S<sub>2</sub>Se<sub>4</sub>TiW<sub>2</sub> in P3m1
functional: HSE06+D3(BJ)
remark: doubtful: it includes the strain energy of another functional's geometry
formation energy: -0.86 eV/atom

PdTe (palladium monotelluride) in P6<sub>3</sub>mc
functional: DFT-HSE06
remark: doubtful: it relaxed to a cell whose proportions differ from the given one's by over 8%
volume: 25.0 Å³/atom
expt.: PdTe (P63/mmc): volume = 21.17 Å³/atom (diffraction)

GaS<sub>8</sub>Sn<sub>4</sub> in F-43m
functional: DFT-HSE06
calculated band gap: 0.00 eV

S (sulphur) in P3<sub>2</sub>21
functional: rev-vdW-DF2
remark: doubtful: it relaxed to a cell whose proportions differ from the given one's by over 8%
calculated smallest direct gap: 1.885 eV

C<sub>17</sub>H<sub>22</sub>B<sub>10</sub> in P-1, at 0.5 GPa
functional: DD-RSH-CAM
calculated band gap: 3.64 eV

Ir<sub>2</sub>Si<sub>2</sub>Sr in I4/mmm, -1.5% uniaxial strain along [100]
functional: DFT-r2SCAN
calculated band gap: 0.00 eV

F<sub>3</sub>TlYb in Pm-3m
functional: DSH
onset of strong absorption (10 per μm): 7.396 eV
reflectance at 589 nm: 5.774 %
refractive index at 589 nm: 1.633
extinction coefficient at 589 nm: 0.000
refractive index at 193 nm: 1.878
extinction coefficient at 193 nm: 0.000

MnPd in P4/mmm, +1.5% uniaxial strain along [001]
functional: DFT-PBEsol
density of states within about 0.4 eV of the Fermi level: 0.548 states/eV per atom
largest spin moment on one atom: 3.656 μB
energy relative to the unstrained cell: 1.200 meV/atom
uniaxial stress, positive in tension: 1.881 GPa
expt.: unstrained MnPd (CuAuI type, P4/mmm): ordered moment = 4.4 μB (for Mn, 298 K, neutron diffraction)

Li3N in P6/mmm, +1.2% biaxial strain in the (0001) plane
functional: DFT-PBEsol
hole mass (harmonic mean over directions): 1.348 m_e
energy relative to the unstrained cell: 1.100 meV/atom
mean in-plane stress, positive in tension: 1.811 GPa

Cr<sub>2</sub>Hf<sub>5</sub>N<sub>3</sub> in R-3m
functional: PET-OMat-S (machine-learned potential)
lowest optical phonon at the zone centre (negative if imaginary): 36.01 cm⁻¹

Ba<sub>5</sub>S<sub>6</sub>Sn in C2/m
functional: DFT-r2SCAN
remark: doubtful
electron effective mass: 0.46 m_e

Si2H7N3O2 in P-1
functional: optB86b-vdW
electron effective mass: 3.20 m_e

MnH₂ in Fm3̄m
functional: PBEsol+DMFT
calculated band gap: 0.00 eV

Fe<sub>2</sub>SiZn in P4/mmm
functional: DFT-PBEsol
density: 7.765 g/cm³
mean distance to the nearest neighbour: 2.386 Å
lattice constant a: 2.764 Å
lattice constant c: 5.741 Å
mean distance from the Zn site to its 14 nearest neighbours: 2.635 Å

Al<sub>12</sub>Ta<sub>3</sub>W in Immm
functional: SCAN
density of states within about 0.4 eV of the Fermi level: 0.256 states/eV per atom

AlPtW<sub>6</sub> in Pm-3
functional: DFT (LDA)
remark: doubtful: it includes the strain energy of another functional's geometry
formation energy: -0.06 eV/atom

GeH3BCl5AsSi in P21/m, at 1 GPa
functional: evGW@r2SCAN
calculated smallest direct gap: 5.361 eV

LiAgC2 in P-6m2, +3% biaxial strain in the (0001) plane
functional: DFT-r2SCAN
volume: 17.3 Å³/atom

Hf<sub>4</sub>Mn<sub>5</sub>W in P4/mmm
functional: DFT-PBEsol
formation energy: -0.13 eV/atom

AuCu3-type Pb<sub>3</sub>U
functional: LDA (VWN)
remark: not the ground state
density of states within about 0.2 eV of the Fermi level: 2.635 states/eV per atom
mean Fermi velocity: 1.494 10⁵ m/s
spin polarisation near the Fermi level: 67.61 %
largest spin moment on one atom: 2.207 μB
expt.: ordered moment = 1.7 μB (AuCu3 type, for U, neutron diffraction or Mössbauer)

Ta2Sn2S7Se in P3m1, +4.5% shear strain between [11-20] and [1-100]
functional: r2SCAN+rVV10
mean distance to the nearest neighbour: 2.508 Å
shortest distance from Ta to its first shell of neighbours: 2.477 Å
longest distance from Ta to its first shell of neighbours: 2.624 Å

Pd<sub>2</sub>Ti in I4/mmm, at 10 GPa
functional: PET-OMAD-S (machine-learned potential)
volume: 14.2 Å³/atom

Ba₂IrNbO₆ in Fm-3m
functional: HLE17
calculated smallest direct gap: 1.530 eV

Co<sub>4</sub>FeIn<sub>5</sub> in P4/mmm
functional: SevenNet-l3i5 (machine-learned potential)
bulk modulus: 141 GPa

Ba<sub>2</sub>RuS<sub>6</sub>Sr in I4/m
functional: DFT-PBEsol
spin polarisation near the Fermi level: -21.12 %
largest spin moment on one atom: 0.253 μB

CdHg3Zn3Te7 in R3m
functional: SevenNet-l3i5 (machine-learned potential)
remark: without LO-TO splitting
highest zone-center phonon: 168 cm-1

Al4PAsSb2 in Cm
functional: GW (G0W0@r2SCAN)
calculated band gap: 1.60 eV

Al<sub>3</sub>Ga<sub>3</sub>In<sub>2</sub>Sb<sub>8</sub> in P3m1
functional: PET-OMat-S (machine-learned potential)
volume: 31.7 Å³/atom

HfSe<sub>6</sub>SnTa in Cm
functional: r2SCAN-L
density of states within about 0.2 eV of the Fermi level: 0.250 states/eV per atom

BRhRuTi in F-43m
functional: MS1
formation energy: -0.40 eV/atom

C3Cl3BrN2S3 in P21/m
functional: r2SCAN+D3(BJ)
density: 2.240 g/cm³
mean distance to the nearest neighbour: 1.612 Å
lattice constant a: 7.001 Å
lattice constant b: 7.175 Å
lattice constant c: 10.56 Å
β of the conventional cell: 104.6 °

Mo<sub>2</sub>S<sub>2</sub>Se<sub>4</sub>Ti in P3m1
functional: rMS-RPBEl
remark: doubtful: it includes the strain energy of another functional's geometry
formation energy: -0.75 eV/atom